Calculated properties

tetragonal lutetium pyrogermanate; r2SCAN; crystal density: 7.288 g/cm³; mean NN distance: 1.829 Å; a: 6.725 Å; c-axis length: 12.23 Å; avg. NN distance at the Lu site (7 neighbors): 2.291 Å [experiment: a = 6.702, c = 12.175 Å (diffraction)]
Nb3In (Pm-3n), -0.75% uniaxial strain along [110]; r2SCAN; crystal density: 8.726 g/cm³; mean NN distance: 2.724 Å; min. In–1NN distance: 2.955 Å; maximum distance from In to its first-shell neighbors: 2.989 Å; avg. transverse strain ε_T: 0.477 %
Ti3TaCN (Amm2); PBEsol; crystal density: 7.652 g/cm³; mean NN distance: 2.079 Å; a: 3.063 Å; lattice parameter b: 6.998 Å; c-axis length: 7.098 Å; avg. NN distance at the Ta site (3 neighbors): 2.140 Å
HfMo2Si3C6 (P3m1); r2SCAN; crystal density: 6.074 g/cm³; mean NN distance: 1.945 Å; a: 3.188 Å; c-axis length: 16.36 Å; avg. NN distance at the Hf site (4 neighbors): 2.112 Å